VMnAl<sub>2</sub> in No. 216 by rSCAN → formation energy -0.20 eV per atom
zinc-blende boron monophosphide, strained +1.5% in shear between [001] and [110] by GFN1-xTB (tight binding) → computed smallest direct gap 3.015 eV; vs experiment: BP (F-43m): smallest direct gap 4.25 eV (film, photo- and electroreflectance)
WAl<sub>5</sub> in No. 155 by PET-MAD-S 1.6 (machine-learned potential) → volume 15.1 Å³ per atom
HfCo<sub>3</sub>Zn<sub>2</sub> in No. 123 by optB88-vdW → density of states within about 0.2 eV of the Fermi level 0.590 states/eV per atom, largest spin moment on one atom 0.022 μB
Sc<sub>3</sub>SeP<sub>2</sub> in No. 71 by MACE-MPA-0 (machine-learned potential) (remark: without LO-TO splitting) → highest zone-center phonon 312 cm⁻¹
ordered AgBr<sub>1.5</sub>Cl<sub>0.5</sub> in No. 6 by BEEF-vdW (remark: doubtful: it relaxed to a cell whose proportions differ from the given one's by over 8%) → density of states within about 0.2 eV of the Fermi level 0.802 states/eV per atom
La2Zn2GeSn in Amm2 by PBEsol → lattice constant a 8.671 Å, lattice constant b 4.366 Å, lattice constant c 7.569 Å, density 6.953 g/cm³, mean distance to the nearest neighbour 2.775 Å, mean distance from Sn to its 3 nearest neighbours 2.522 Å
B1 titanium(IV) carbide, +0.5% axial strain in the [110] direction by TPSS → density of states within about 0.2 eV of the Fermi level 0.147 states/eV per atom, energy relative to the unstrained cell 0.171 meV/atom, uniaxial stress, positive in tension 2.125 GPa
LaSb<sub>2</sub>O<sub>4</sub>I in No. 123 by MACE-MPA-0 (machine-learned potential) → lowest optical phonon at the zone centre (negative if imaginary) 10.06 cm⁻¹
Cu<sub>2</sub>CdIn<sub>2</sub>Se<sub>5</sub> in No. 8 by LDA → volume 24.4 Å³ per atom
Sc<sub>4</sub>SnO<sub>2</sub>Se in No. 187 by MACE-MPA-0 (machine-learned potential) → lowest optical phonon at the zone centre (negative if imaginary) 66.33 cm⁻¹
hafnium(IV) oxide in No. 62 by PET-OMat-S+D3(BJ) (machine-learned potential) → mean lattice thermal conductivity at 300 K 13.02 W/(m K), mean lattice thermal conductivity at 300 K with a single isotope of each element 13.07 W/(m K); vs experiment: HfO2 (monoclinic, P21/c): thermal conductivity 1.14 W/(m K)